Calculated properties

- wurtzite GaSb (space group P6$_3$mc, #186): DFT-PBE cell volume per atom 29.9 A^3/atom
- CoAl$_2$ (space group P$\bar{3}$m1, #164), pressure: 2 GPa: EAM (force field) cell volume per atom 13.0 A^3/atom
- HfSnS$_4$ (space group P3m1, #156), under biaxial strain of -2% in the (0001) plane: PBE+D3(BJ) cell volume per atom 21.6 A^3/atom
- NaScHf$_2$O$_6$ (space group I$\bar{4}$2m, #121): SevenNet-l3i5 (machine-learned potential) cell volume per atom 12.5 A^3/atom
- SrCuOS (space group Pmmm, #47): DFT-PBE cell volume per atom 18.5 A^3/atom
- LaYGa$_2$O$_6$ (space group I$\bar{4}$2m, #121): DFT-PBEsol cell volume per atom 11.3 A^3/atom
- Rh: DFT-PBE cell volume per atom 14.1 A^3/atom [expt.: volume 13.75 Å³/atom (diffraction)]
- Ti2S3O (space group Amm2), -1.6% uniaxial strain along [010]: DFT-PBEsol cell volume per atom 16.0 A^3/atom
- Li2CaMgP2O8 (space group P-3): SevenNet-0 (machine-learned potential) cell volume per atom 10.7 A^3/atom
- TiSnSe4 (space group Imma): PBE+rVV10L cell volume per atom 25.0 A^3/atom
- Pd5IrGeSi2 (space group Amm2), -3% biaxial strain in the (010) plane: DFT-PBE cell volume per atom 14.7 A^3/atom
- spinel MgY$_2$S$_4$ (space group Fd$\bar{3}$m, #227): PET-OMat-S (machine-learned potential) cell volume per atom 24.9 A^3/atom